Computed values

At the r²SCAN+D4 level, Nb2NF7 (space group Ima2) shows a cell volume per atom of 14.7 Å^3/atom.

According to vdW-DF-cx, KBi2Te4 (space group P4/mmm) has a cell volume per atom of 33.6 Å^3/atom.

At the HSE06 level, Li2CoO3 (space group C2/m) shows a cell volume per atom of 7.9 Å^3/atom.

According to r²SCAN+rVV10, Ta3RhH (space group P42/mmc) has a cell volume per atom of 14.0 Å^3/atom.

At the optB86b-vdW level, YThSe4 (space group P4mm) shows a cell volume per atom of 24.0 Å^3/atom.

According to r2SCAN, GeC4 (space group I41/a) has a cell volume per atom of 7.8 Å^3/atom.

According to r2SCAN, ZrCuSiAs-type LaZnAsO (space group P4/nmm) has a cell volume per atom of 19.1 Å^3/atom.

According to r2SCAN, NaGa(SeO3)2 (space group Pnma) has a cell volume per atom of 13.0 Å^3/atom. In experiments on it, the volume is 12.87 Å³/atom (173 K, diffraction).

According to HSE06+D3, InCl (space group Cmcm) has a cell volume per atom of 28.1 Å^3/atom. In the lab, InCl (P213) shows a volume of 29.56 Å³/atom (diffraction).

According to r²SCAN+rVV10, BeThN2 (space group I-42d) has a cell volume per atom of 11.9 Å^3/atom.

At the r2SCAN level, AgTaF6 (space group R-3) shows a cell volume per atom of 13.5 Å^3/atom. Measurements on AgTaF6 (P42/mcm) find a volume of 14.98 Å³/atom (diffraction).

At the r2SCAN level, tetragonal CaWO4 shows a cell volume per atom of 13.0 Å^3/atom. In experiments on CaWO4 (I41/a), the volume is 13.03 Å³/atom (diffraction).

According to r2SCAN, Li2NiGa (space group F-43m) has a cell volume per atom of 12.4 Å^3/atom.

According to r2SCAN, RbC2O2 (space group C2/m) has a cell volume per atom of 16.4 Å^3/atom.

According to HSE06+D3, HgI2 (space group Cmc21) has a cell volume per atom of 37.4 Å^3/atom. Experimentally, it has a volume of 40.75 Å³/atom (diffraction).

According to r2SCAN, YCoBC (space group P4/nmm) has a cell volume per atom of 12.1 Å^3/atom.